DFT results

ScTiPd in No. 189 by PET-OMat-S (machine-learned potential) (remark: without LO-TO splitting) => highest Γ-point phonon frequency 270 1/cm
AuInGeS4 in No. 82 by MACE-MPA-0+D3(BJ) (machine-learned potential) (remark: without LO-TO splitting) => highest Γ-point phonon frequency 360 1/cm
C3H9In in No. 86, under 4.5 GPa by rVV10 (remark: without LO-TO splitting) => highest Γ-point phonon frequency 3147 1/cm
LaTlS2 in R-3m by GGA-PBEsol (remark: without LO-TO splitting) => highest Γ-point phonon frequency 237 1/cm
In3Ga2BAs6 in No. 156 by PET-OMAD-S (machine-learned potential) (remark: without LO-TO splitting) => highest Γ-point phonon frequency 597 1/cm
Mg2Nb2Sc in No. 139 by SevenNet-0 (machine-learned potential) (remark: without LO-TO splitting) => highest Γ-point phonon frequency 243 1/cm
MgZrSe2 in No. 194 by GGA-PBEsol (remark: without LO-TO splitting) => highest Γ-point phonon frequency 338 1/cm
Ti2NbMn3 in No. 123 by PET-OMat-S (machine-learned potential) (remark: without LO-TO splitting) => highest Γ-point phonon frequency 277 1/cm
LaTaN2O in No. 99 by BEEF-vdW (remark: without LO-TO splitting) => highest Γ-point phonon frequency 643 1/cm
InAuSb in No. 216 by LDA (remark: without LO-TO splitting) => highest Γ-point phonon frequency 114 1/cm
Pd3Au2AgIn2 in No. 160 by SevenNet-0 (machine-learned potential) (remark: without LO-TO splitting) => highest Γ-point phonon frequency 132 1/cm
NaLiAgF6 in P-31c by SevenNet-l3i5 (machine-learned potential) (remark: without LO-TO splitting) => highest Γ-point phonon frequency 503 1/cm
PdPt4Ni3 in I4/mmm by GGA-PBEsol (remark: without LO-TO splitting) => highest Γ-point phonon frequency 250 1/cm
Co3Ni4Pd in No. 10 by EAM (force field) (remark: without LO-TO splitting) => highest Γ-point phonon frequency 298 1/cm
Sc3Au2Zn2In2 in No. 8 by SevenNet-0 (machine-learned potential) (remark: without LO-TO splitting) => highest Γ-point phonon frequency 191 1/cm
KAg3HgC6N6 in No. 149 by SevenNet-0 (machine-learned potential) (remark: without LO-TO splitting) => highest Γ-point phonon frequency 2160 1/cm
Pd5Al in No. 65 by PET-OMat-S (machine-learned potential) (remark: without LO-TO splitting) => highest Γ-point phonon frequency 233 1/cm
MgZr3P in No. 221 by GGA-PBEsol (remark: without LO-TO splitting) => highest Γ-point phonon frequency 510 1/cm
Tl3AsS3 in No. 160, -1.6% (0001) biaxial strain by GGA-PBEsol (remark: without LO-TO splitting) => highest Γ-point phonon frequency 344 1/cm; vs observed: unstrained Tl3AsS3 (R3m): highest zone-centre phonon = 357 cm⁻¹ (powder, 77 K, infrared absorption)
NaGaGeO4 in No. 82 by GGA-PBEsol (remark: without LO-TO splitting) => highest Γ-point phonon frequency 814 1/cm
Ta2MoCoIr2Si3 in Amm2 by MACE-MPA-0 (machine-learned potential) (remark: without LO-TO splitting) => highest Γ-point phonon frequency 381 1/cm
Zr4ZnCdC in No. 2 by MACE-MPA-0 (machine-learned potential) (remark: without LO-TO splitting) => highest Γ-point phonon frequency 453 1/cm
Mg2HfGa in No. 123 by HSEsol (remark: without LO-TO splitting) => highest Γ-point phonon frequency 324 1/cm
Pb4SnS2Se3 in No. 160 by PET-OMat-S (machine-learned potential) (remark: without LO-TO splitting) => highest Γ-point phonon frequency 211 1/cm